## CoAg3C6N6 [P-31m]
RS-DDH results
computed VBM–CBM gap: 5.79 eV

## ordered Hf0.75Ti0.25O2 [R-3m, No. 166]
HSE06 results
computed VBM–CBM gap: 3.48 eV

## N4Nb2TaV [Pmm2, No. 25], at 3 GPa
r²SCAN results
computed VBM–CBM gap: 0.00 eV

## F8NbTl [Amm2, No. 38]
N12 results
computed VBM–CBM gap: 1.94 eV

## Cd2Hg2SeTe3 [P3m1, No. 156]
PBEsol results
computed VBM–CBM gap: 0.00 eV

## C5H9NO3S [P1, No. 1]
MVS results
computed VBM–CBM gap: 4.87 eV

## Ca2O3Ta [Immm, No. 71], at 4 GPa
revTPSS results
computed VBM–CBM gap: 0.00 eV

## Al2InN4Sc [I-4m2, No. 119]
SCAN results
computed VBM–CBM gap: 2.38 eV

## I5Nb [P-1, No. 2], at 6 GPa
GLLB-SC results
computed VBM–CBM gap: 0.58 eV
experimental value: I5Nb (phase not stated) at ambient pressure: band gap = 1.0 eV

## AlCuHg2Se4 [Cm, No. 8], uniaxial [001] strain of +2%, laterally clamped
HSE06 results
computed VBM–CBM gap: 0.59 eV

## MoS2Te2Zr [P-6m2, No. 187]
HSE06 results
computed VBM–CBM gap: 0.00 eV

## FeMn3Si4Y2 [P-4m2, No. 115]
r²SCAN results
computed VBM–CBM gap: 0.00 eV

## Au2InBS4 [I-4]
optPBE-vdW results
computed VBM–CBM gap: 0.00 eV

## Cr3Si-type Nb3Si, -0.75% (001) biaxial strain
OFR2 results
computed VBM–CBM gap: 0.00 eV
experimental value: unstrained Nb3Si (Pm-3n): band gap = 0 eV (a metal, no gap)

## C2N2Se [Pbca, No. 61], same cell size and shape as C2N2S
r2SCAN0 results
computed VBM–CBM gap: 5.47 eV

## CaSScSe [R3m, No. 160], same cell size and shape as CaYSeS
HSE06 results
computed VBM–CBM gap: 0.00 eV